First-principles data

Formula; Space group; Case; measured; Theory; Result
alpha-Sn; Fd-3m; at 3 GPa; Sn (Fd-3m) at ambient pressure: volume = 34.19 Å³/atom (diffraction); WC; average volume per atom 32.7 A^3/atom
H3InO3; P2_1/c; -; H3InO3 (Im-3): band gap = 5.17 eV; HSE06@PBE; calculated minimum direct band gap 4.691 eV
rock-salt InN; Fm-3m; +0.8% uniaxial strain along [001]; unstrained InN (P63mc): volume = 15.39 Å³/atom (diffraction); GFN1-xTB (tight binding); average volume per atom 14.4 A^3/atom
NdZnSbO; P4/nmm; -; -; MACE-MPA-0 (machine-learned potential); average volume per atom 21.1 A^3/atom